DFT results

optPBE-vdW gives full-Heusler FeCo2Si (applied [001]–[110] shear of +1.8%) (remark: doubtful: the average over energy may be far from the value at the Fermi level itself, and can even change the other way) a DOS within ~0.2 eV of EF of 1.214 states/eV per atom.
DFT-r2SCAN predicts that monoclinic Ga5Ir2 in C2/c, No. 15 has an elastic Debye temperature θD of 333.8 K.
DFT-PBEsol gives tetragonal TiY4N5 in I4/m, No. 87 an E_f of -1.8 eV per atom.
TM gives SrMg6Al2 in P4/mmm (-0.75% biaxial strain in the (001) plane) (remark: doubtful) a DOS within ~0.2 eV of EF of 0.385 states/eV per atom.
CAM-B3LYP+SOC predicts that hexagonal LuNaTe2 in P63/mmc, No. 194 (remark: without LO-TO splitting) has a highest optical phonon frequency at Γ of 173 cm-1.
rev-vdW-DF2 predicts that rhombohedral Bi2MgTe4 in R-3m, No. 166 has a bulk modulus B0 of 35 GPa.
HSEsol predicts that orthorhombic NiFePt2 in Imm2, No. 44 has a DOS within ~0.2 eV of EF of 0.308 states/eV per atom, a spin polarisation of the electronic states near the Fermi level of -18.32 % and a largest local spin magnetic moment μ_spin of 3.533 Bohr magnetons.
DFT-r2SCAN gives W2Ir4CuNi in P4/nmm (+3% biaxial strain in the (001) plane) an out-of-plane strain ε⊥ for the (001) orientation of -3.337 %.
DFT-r2SCAN gives tetragonal Au8Rh in I4/mmm, No. 139 (uniaxial [001] strain of +3%) a volume of 17 Å³ per atom.
r2SCAN+rVV10 predicts that α-As (uniaxial [11-20] strain of +3%) has a volume of 22 Å³ per atom. Experimentally, unstrained As (R-3m) has a volume of 21.53 Å³/atom (diffraction).
SOGGA11 gives SnGe4Se5 in Immm (-2% uniaxial strain along [001]) an E_strained − E_unstrained of 2.811 meV atom⁻¹ and a uniaxial stress (+ tensile, − compressive) of -1.774 GPa.
PET-OMat-S (machine-learned potential) gives trigonal Al4Ga4P5As3 in P3m1, No. 156 a volume of 22 Å³ per atom.
rev-vdW-DF2 predicts that trigonal Ti3S3Se2Te in P3m1, No. 156 has a DOS within ~0.2 eV of EF of 0.699 states/eV per atom.
DFT-PBEsol gives orthorhombic Y2S2Se in Immm, No. 71 an average electron effective mass of 0.42 m0.
DFT-PBEsol predicts that InGaN2 in P-3m1 has a volume of 11 Å³ per atom.
TM gives hexagonal AlW2NbC2 in P63/mmc, No. 194 a volume of 13 Å³ per atom.